First-principles data

We ran DFT-PBEsol on Os4O5 [Cmcm] and found that its B<sub>0</sub> is 205 GPa.
When Pt<sub>3</sub>PdS<sub>8</sub> [R-3m] is calculated with rev-vdW-DF2, the hole effective mass m<sub>h</sub>* harmonically averaged over directions is 1.824 m₀.
We ran hybrid DFT (HSE06) on HgZn<sub>2</sub>Cd<sub>2</sub>STe<sub>4</sub> [P1] and found that its unit cell dimension a is 6.253 Å, its lattice constant b is 7.592 Å, its c is 7.698 Å, its crystallographic density D<sub>x</sub> is 5.997 g/cc and its mean nearest-neighbor separation is 2.582 Å.
We ran DFT-PBEsol on Ag<sub>4</sub>TeSe<sub>2</sub> [P1] (+1% [100] uniaxial strain) and found that its mean atomic volume is 22.2 A^3/atom.
When In<sub>3</sub>AlP<sub>3</sub>As [Cm] (+2.4% biaxial strain in (010), no Poisson relaxation) is calculated with CHGNet 0.3.0+D3(BJ) (machine-learned potential), the energy relative to the unstrained structure is 9.789 meV atom⁻¹ and the avg. in-plane stress (+ = tension) is 2.478 GPa.
When TaNiGe [Pnma] is calculated with LDA (VWN), the calculated energy band gap is 0.00 eV.
We ran DFT (r2SCAN) on Fe<sub>5</sub>CoZn<sub>2</sub> [Pbam] and found that its crystallographic density D<sub>x</sub> is 8.139 g/cc, its mean nearest-neighbor separation is 2.539 Å, its unit cell dimension a is 5.108 Å, its lattice constant b is 10.22 Å, its c is 3.666 Å and its average of the 12 shortest interatomic distances from the Zn site is 2.567 Å.
When NbW<sub>5</sub>Mo<sub>2</sub> [P4/mmm] is calculated with DFT (r2SCAN), the crystallographic density D<sub>x</sub> is 15.57 g/cc, the mean nearest-neighbor separation is 2.748 Å, the unit cell dimension a is 6.354 Å and the c is 6.360 Å.
We ran DFT-PBEsol on potassium trifluorocobaltate(II) (KCoF<sub>3</sub>) [P4/mmm] (remark: doubtful: it relaxed to a cell whose proportions differ from the given one's by over 8%) and found that its mean atomic volume is 13.0 A^3/atom. Experimentally, KCoF3 (Pm-3m) has a volume of 13.49 Å³/atom (diffraction).
When purple plague (AuAl2) [Fm-3m] (+1% biaxial strain in the (111) plane) is calculated with DFT (LDA), the density of electronic states g(E) within roughly 0.2 eV on either side of the Fermi level is 0.305 states/eV per atom, the average v<sub>F</sub> is 10.72 10⁵ m/s, the energy relative to the unstrained structure is 1.753 meV atom⁻¹ and the avg. in-plane stress (+ = tension) is 1.819 GPa.
We ran hybrid DFT (HSE06) on Cu<sub>2</sub>HgSiSeS<sub>2</sub>Te [Cm] and found that its calculated energy band gap is 1.18 eV.
We ran r²SCAN+D3(BJ) on CH<sub>7</sub>P<sub>7</sub>O<sub>4</sub> [Pc] (under biaxial strain of -1% in the (100) plane) (remark: doubtful: the result may have an error that comes from the set-up or the analysis) and found that its m<sub>e</sub>* is 2.53 m₀.
When V<sub>2</sub>SSe<sub>3</sub> [Pmn2<sub>1</sub>] (+3% biaxial strain in (001), no Poisson relaxation) is calculated with hybrid DFT (HSE06), the calculated energy band gap is 0.00 eV.
When Ag3Cu2NiSn2 [R3m] (at 12 GPa) is calculated with DFT (r2SCAN), the unit cell dimension a is 4.371 Å, the c is 21.64 Å, the crystallographic density D<sub>x</sub> is 10.39 g/cc, the mean nearest-neighbor separation is 2.580 Å, the shortest Cu–neighbor distance in the first coordination shell is 2.519 Å and the longest Cu–neighbour distance in the first coordination sphere is 3.162 Å.
We ran DFT-PBEsol on Mo<sub>6</sub>C<sub>5</sub> [C2/m] and found that its Debye characteristic temperature from elastic data is 569.1 K.
When CaSc2O4 [Pnma] (+4.5% uniaxial strain along [010]) is calculated with PBE0, the calculated direct gap E<sub>g</sub>,dir is 5.940 eV.
When Sn2Mg2SSe3 [P3m1] is calculated with hybrid DFT (HSE06), the calculated energy band gap is 1.44 eV.
When Au<sub>3</sub>AlSbBi [P2<sub>1</sub>/m] is calculated with MACE-MPA-0 (machine-learned potential) (remark: without LO-TO splitting), the highest optical phonon frequency at Γ is 240 cm^-1.
When Ru<sub>2</sub>Ir<sub>9</sub>Co [P4/mmm] (under biaxial strain of +1% in the (100) plane) is calculated with optPBE-vdW (remark: doubtful), the magnetization M is 0.06 μB/atom.
When Sc<sub>5</sub>SeS<sub>4</sub> [Immm] is calculated with PET-OMAD-S (machine-learned potential) (remark: without LO-TO splitting), the highest optical phonon frequency at Γ is 333 cm^-1.
We ran rVV10 on bismuth diselenide (BiSe<sub>2</sub>) [P-1] and found that its longest Bi–neighbour distance in the first coordination sphere is 3.315 Å.
We ran DFT-PBEsol on gallium sesquitelluride (Ga<sub>2</sub>Te<sub>3</sub>) [P6<sub>1</sub>] and found that its E<sub>f</sub> is -0.27 eV per atom. Measurements on Ga2Te3 (α, F-43m) find a formation enthalpy of -239 kJ/mol.
We ran HISS on Fe<sub>2</sub>Pt<sub>3</sub>Ni<sub>2</sub> [I4mm] and found that its density of electronic states g(E) within roughly 0.2 eV on either side of the Fermi level is 0.306 states/eV per atom, its degree of spin polarisation around E<sub>F</sub> is -29.08 % and its maximum local spin moment is 3.575 μB.
When FeIr<sub>6</sub>Cu [P4/mmm] is calculated with DFT (LDA), the density of electronic states g(E) within roughly 0.2 eV on either side of the Fermi level is 1.169 states/eV per atom and the maximum local spin moment is 0.000 μB.